Calculated properties

| compound | space group | case | functional | remark | result | lab value |
|---|---|---|---|---|---|---|
| Zn₄Pt₅Sc(101) surface | P4/mmm, No. 123 | 11.4 Å film | SOGGA | - | vacuum work function 4.52 eV | - |
| CoRb₂S₂ | Ibam, No. 72 | - | r2SCAN+rVV10 | not the ground state | maximum site-projected spin moment 2.432 μB | - |
| RuLa₆Te₅ | C2/m, No. 12 | - | PET-OMat-S (machine-learned potential) | - | E_form -1.37 eV atom⁻¹ | - |
| CoVGe(100) surface | Pnma, No. 62 | 6.0 Å film | r2SCAN | - | calculated electronic band gap 0.00 eV | - |
| NiCoB₂ | Pmc2₁, No. 26 | - | PET-OMat-S (machine-learned potential) | - | transverse wave speed c_T in a polycrystalline solid 4.030 km/s; Debye temperature from elastic constants 674.6 K | - |
| In2GaP2As | Cm | neutral P-on-As antisite, 36-atom cell, from the pure elements | PBEsol | - | defect formation enthalpy ΔH_f -0.09 eV | - |
| AgCa₂C | Cmcm, No. 63 | - | r2SCAN | - | volume 21.8 Å3/atom | - |
| Au₇Pt | Fm3̄m, No. 225 | - | r2SCAN+SOC | - | density of states N(E) averaged over approximately E_F ± 0.4 eV 0.285 states/eV per atom | - |
| Y2NiAl4Si2 | C2/m | Pd substituting for Ni, 1 in 4 | HSE06 | - | substitution energy -0.46 eV | - |
| zirconium oxide (ZrO₂) | P4₂/nmc, No. 137 | Ru on the Zr site (Ru_Zr), 1 in 16 | PBEsol | - | substitution energy 9.05 eV | - |
| Mo₂TlO₂Cl₇ | P1̄, No. 2 | neutral vacancy on the O sublattice (V_O) (site 1 of 2), 24-atom cell, from the pure elements | WC | doubtful: it includes the strain energy of another functional's geometry | defect formation enthalpy ΔH_f 3.72 eV | - |
| Sc4C2Bi | R-3m | Cd substituting for Bi, 1 in 4 | HSE06 | - | substitution energy 0.65 eV | - |
| MoTa₅(101̄0) surface | P3̄m1, No. 164 | 12.0 Å film | LDA | doubtful: it includes the strain energy of another functional's geometry | specific surface energy 3.42 J m-2 | - |
| CoTa₅ | Cmmm, No. 65 | - | PBEsol | - | lowest ω_opt(Γ) (< 0 if imaginary) 96.56 cm^-1 | - |
| In3Ga3Se4Te2 | Cm | sheet, 1 layer | r2SCAN+D4 | doubtful | valence band maximum below the vacuum level 5.68 eV | - |
| SnY₂C(112̄0) surface | P6₃/mmc, No. 194 | 9.0 Å film | LDA | - | density of states N(E) averaged over approximately E_F ± 0.2 eV 0.480 states/eV per atom | - |
| C40 titanium disilicide(0001) surface | P6₂22, No. 180 | 6.5 Å film | LDA | - | specific surface energy 2.15 J m-2 | - |
| Al₈P₃As₂Sb₃ | Cm, No. 8 | N on the As site (N_As) (site 1 of 2), 1 in 4 | PET-OMAD-S (machine-learned potential) | - | substitution energy 0.01 eV | - |
| BaPbCa₂SbBiS | I4mm, No. 107 | - | MACE-MPA-0 (machine-learned potential) | - | volume 34.7 Å3/atom | - |
| NiSi | Pmmn | - | r2SCAN | - | unit cell dimension a 2.948 Å; cell length b 3.284 Å; unit-cell edge length c 4.671 Å | a = 3.027 Å (powder XRD, on the paper's own axes) |
| CuTiHf₅Te₂ | Amm2, No. 38 | - | PET-OMAD-S (machine-learned potential) | - | E_form -0.41 eV atom⁻¹ | - |
| zirconium(IV) molybdate (ZrMo₂O₈) | P3̄m1, No. 164 | - | rev-vdW-DF2 | - | bulk modulus K 31 GPa | ZrMo2O8 (α, P-31c): bulk modulus 17 GPa |
| MgNi2O4 | C2/m | neutral Ni vacancy (site 2 of 3), 28-atom cell | PBEsol | - | density of states N(E) averaged over approximately E_F ± 0.4 eV 0.467 states/eV per atom; spin polarization near the Fermi level 33.97 %; M_tot per cell 3.981 μB; maximum site-projected spin moment 1.190 μB | - |
| Ir₅WTi₆ | Cmmm, No. 65 | - | PBEsol | - | volume 14.7 Å3/atom | - |
| ordered Ga₀.₈₇₅Al₀.₁₂₅As | Fmm2, No. 42 | In on the Ga site (In_Ga) (site 2 of 3), 1 in 14 | PET-OMAD-S (machine-learned potential) | - | substitution energy 0.34 eV | - |
| MoHfO₄ | I4₁/amd, No. 141 | - | SOGGA | - | maximum site-projected spin moment 1.737 μB | - |
| MoV₉ | C2/m, No. 12 | - | PBEsol | - | density of states N(E) averaged over approximately E_F ± 0.2 eV 1.524 states/eV per atom | - |
| Mo₂WSe₄Te₂ | Cm, No. 8 | ultrathin sheet, 2 layers | rev-vdW-DF2 | doubtful | EA 4.59 eV | - |
| Ag₃Au(010) surface | C2/m, No. 12 | 7.2 Å film | EAM (force field) | - | specific surface energy 1.12 J m-2 | - |
| Ti₂ScN₂ | Immm, No. 71 | - | PET-MAD-S 1.6 (machine-learned potential) | without LO-TO splitting | highest-frequency Γ mode without LO–TO splitting 570 cm^-1 | - |
| MnSiGe | Fmm2 | - | HSE06 | - | density of states N(E) averaged over approximately E_F ± 0.4 eV 0.287 states/eV per atom; spin polarization near the Fermi level -1.60 %; maximum site-projected spin moment 2.479 μB | - |
| Hf₄CN₃ | C2/m, No. 12 | neutral antisite N on the C sublattice (N_C), 48-atom cell | PBEsol | - | density of states N(E) averaged over approximately E_F ± 0.4 eV 0.268 states/eV per atom | - |